1. chalcopyrite CdSnAs2 in I-42d: PET-OMat-S (machine-learned potential) volume per atom 29.6 A^3/atom
2. Ba3Ni2O5F2 in I4/mmm: PBE+U volume per atom 15.1 A^3/atom
3. MgCdZn2S4 in P3m1: SevenNet-l3i5 (machine-learned potential) volume per atom 22.4 A^3/atom
4. HfTiSe4 in P21/m, P21/m order with 50% unlike pairs: SevenNet-0 (machine-learned potential) volume per atom 22.1 A^3/atom
5. L12 ScGa3 in Pm-3m: MACE-MPA-0 (machine-learned potential) volume per atom 17.6 A^3/atom [observed: volume = 17.17 Å³/atom (diffraction)]
6. Fe9Pt2Ge in Cmmm, uniaxially strained by -1.5% along [100]: PBE volume per atom 12.6 A^3/atom
7. Mg10TlIn in C2, biaxial ε∥ = -3.6%, (001) plane: PET-MAD-S 1.6 (machine-learned potential) volume per atom 21.9 A^3/atom
8. silver indium diselenide in P3m1: PBE volume per atom 29.5 A^3/atom [observed: AgInSe2 (I-42d): volume = 27.00 Å³/atom (diffraction)]
9. NbW3Mo2 in Amm2, uniaxially strained by +1.5% along [010]: PBEsol volume per atom 15.9 A^3/atom
10. Cd2ZnTe3 in Imm2: r2SCAN volume per atom 32.6 A^3/atom
11. SrCaZrRuO6 in Pmmm: PBEsol volume per atom 12.7 A^3/atom
12. Cd5MgS5Se in P3m1, at 0.5 GPa: PBE volume per atom 25.9 A^3/atom
13. NaCuClI in P4/mmm: PBEsol volume per atom 23.1 A^3/atom
14. Ba2ZrTiO6 in Amm2: PBE volume per atom 14.5 A^3/atom
15. M-yttrium orthotantalate: MACE-MPA-0 (machine-learned potential) volume per atom 12.7 A^3/atom [observed: YTaO4 (P2/c): volume = 12.25 Å³/atom (diffraction)]
16. LuNbO4 in P-4m2: PBE volume per atom 11.5 A^3/atom
17. rutile-type silicon dioxide: r2SCAN volume per atom 7.8 A^3/atom [observed: volume = 7.77 Å³/atom (diffraction)]
18. Al8Te3Se3S2 in P3m1: LDA volume per atom 25.4 A^3/atom
19. PbSiC2 in I-42d: PBE volume per atom 14.0 A^3/atom
20. Zr3Ge3N8 in C2, +0.5% biaxial strain in the (100) plane: r2SCAN volume per atom 12.8 A^3/atom
21. rock-salt YS in Fm-3m: PBEsol volume per atom 20.3 A^3/atom [observed: volume = 20.65 Å³/atom (diffraction)]
22. cubic perovskite CaNbO3 in Pm-3m: PBEsol volume per atom 12.6 A^3/atom
23. Na2H in P-3m1: PBE+D3 volume per atom 20.3 A^3/atom
24. Ti3CN2 in Immm, -0.8% biaxial strain in the (001) plane: GFN1-xTB (tight binding) volume per atom 9.3 A^3/atom
25. TiMoN in I41md: PBEsol volume per atom 11.8 A^3/atom
26. D019 yttrium trialuminide, biaxial ε∥ = -3.6%, (0001) plane: LDA volume per atom 17.9 A^3/atom
27. ScInGa2O6 in P-3m1, biaxial ε∥ = -2%, (10-10) plane: MACE-MPA-0+D3(BJ) (machine-learned potential) volume per atom 11.2 A^3/atom
28. CuGaSSe in P3m1, biaxial ε∥ = +1%, (11-20) plane: PBE volume per atom 21.7 A^3/atom
29. rhombohedral BaTiO3 in R3m: MACE-MPA-0 (machine-learned potential) volume per atom 13.5 A^3/atom [observed: volume = 12.84 Å³/atom (diffraction)]
30. titanium mononitride, biaxial ε∥ = +0.75%, (001) plane: r2SCAN volume per atom 9.6 A^3/atom [observed: unstrained TiN (Fm-3m): volume = 9.49 Å³/atom (diffraction)]
31. aluminium arsenide, biaxial ε∥ = -2%, (001) plane: PET-OMat-S (machine-learned potential) volume per atom 23.0 A^3/atom [observed: unstrained AlAs (F-43m): volume = 22.67 Å³/atom (diffraction)]
32. NbMoRu6 in P4/mmm, biaxial ε∥ = +3%, (001) plane: PET-OMat-S (machine-learned potential) volume per atom 14.9 A^3/atom